| compound | symmetry | case | expt. | theory | remark | result |
|---|---|---|---|---|---|---|
| intermetallic TaWRh$_4$Ni$_2$ | C2 | - | - | r²SCAN | - | density of states within about 0.4 eV of the Fermi level 0.620 states/eV per atom; energy relative to the Amm2 order 1.270 meV/atom |
| anti-Ruddlesden-Popper Sr$_4$Sb$_2$O | I4/mmm | - | - | PBEsol+SOC | - | hole mass (harmonic mean over directions) 0.236 m_e |
| ZnHg$_2$S$_2$Se | C2 | - | - | vdW-DF2 | doubtful: it relaxed to a cell whose proportions differ from the given one's by over 8% | shear modulus (Hill average) 9.37 GPa; Young's modulus (Hill average) 24.51 GPa; Poisson's ratio (Hill average) 0.308; longitudinal speed of sound in a polycrystal 2.334 km/s; transverse speed of sound in a polycrystal 1.228 km/s |
| TiNbSb (titanium niobium antimonide) | P4/nmm | - | - | vdW-DF-cx | - | energy of formation -0.3 eV/atom |
| RbNaPo | P4/nmm | - | - | HSE | - | energy of formation -1.0 eV/atom |
| zinc telluride | P6$_3$/mmc | - | ZnTe (cubic, F-43m): formation enthalpy = -120 kJ/mol | MACE-MPA-0 (machine-learned potential) | - | energy of formation -0.2 eV/atom |
| UIrGe$_2$ (uranium iridium germanide) | Immm | - | - | r²SCAN | - | density of states within about 0.4 eV of the Fermi level 0.680 states/eV per atom; spin polarisation near the Fermi level 47.02 %; largest spin moment on one atom 2.415 μB |
| SnGeSeTe | R3m | - | - | r²SCAN | - | energy of formation -0.2 eV/atom |
| Co$_4$Ni$_4$N (cobalt nickel nitride) | I4/mmm | uniaxial strain ε = +3.6% along [001] | - | rev-vdW-DF2 | - | density of states within about 0.2 eV of the Fermi level 1.450 states/eV per atom; spin polarisation near the Fermi level -60.65 %; largest spin moment on one atom 1.211 μB |
| intermetallic Ta$_2$Ir | I4/mmm | uniaxial strain ε = -1% along [001] | - | HSE | - | calculated band gap 0.0 eV |
| lead(II) sulfide | P6$_3$mc | +1% (0001) biaxial strain | unstrained PbS (halite, Fm-3m): hole mass = 0.1 m_e (density-of-states) | r2SCAN-L | - | hole mass (harmonic mean over directions) 0.475 m_e |
| CsNaCd$_2$Sb$_2$ (cesium sodium cadmium antimonide) | P$\bar{3}$m1 | - | - | GGA-PBEsol | - | lowest optical phonon at the zone centre (negative if imaginary) 44.68 cm⁻¹ |
| Ir4Sb4SeS3 | R3 | - | - | r²SCAN | - | hole mass (harmonic mean over directions) 0.475 m_e |
| AlAgMo2O8 | P-3m1 | - | - | r²SCAN | - | calculated smallest direct gap 3.429 eV |
| TiAl3-type VPt$_3$ | - | -2.4% (001) biaxial strain | unstrained VPt3 (I4/mmm): volume = 14.58 Å³/atom (diffraction) | SevenNet-0 (machine-learned potential) | - | volume 15 Å³/atom |
| AuBGeS$_4$ | I$\bar{4}$ | - | - | GGA-PBEsol | without LO-TO splitting | top optical phonon 651 cm-1 |
| In$_4$C$_3$ (indium carbide) | R$\bar{3}$m | uniaxial strain ε = +3% along [11$\bar{2}$0] | - | PET-MAD-S 1.6 (machine-learned potential) | - | energy relative to the unstrained cell 7.193 meV/atom; uniaxial stress, positive in tension 4.464 GPa |
| intermetallic ReFe$_2$Al | F$\bar{4}$3m | constrained to the MnFe$_2$Al lattice | - | DFT-LDA | - | mean Fermi velocity 2.220 10⁵ m/s; spin polarisation near the Fermi level -48.14 % |
| Ti4MoCu3 | P4/mmm | -1.6% uniaxial strain along [100] | - | GGA-PBEsol | - | density of states within about 0.2 eV of the Fermi level 1.016 states/eV per atom; spin polarisation near the Fermi level -1.24 %; largest spin moment on one atom 0.556 μB; energy relative to the unstrained cell 1.253 meV/atom; uniaxial stress, positive in tension -1.534 GPa |
| Ti$_2$NbTe$_4$ (titanium niobium telluride) | C2/m | +2.25% biaxial (001) strain at constant perpendicular cell length | - | r²SCAN | - | calculated band gap 0.0 eV |
| intermetallic NbRu$_2$Mg | Fm$\bar{3}$m | - | - | r²SCAN | - | bulk modulus 202 GPa |
| Bi3SbS3 | P21/m | - | - | HSE | - | calculated band gap 1.1 eV |
| La2Ag2AlInGa4 | #25 | - | - | MACE-MPA-0 (machine-learned potential) | - | bulk modulus 67 GPa |
| intermetallic FeSnAl | I4mm | constrained to the FeGaAl lattice | - | PBEsol+DMFT | - | calculated band gap 0.0 eV |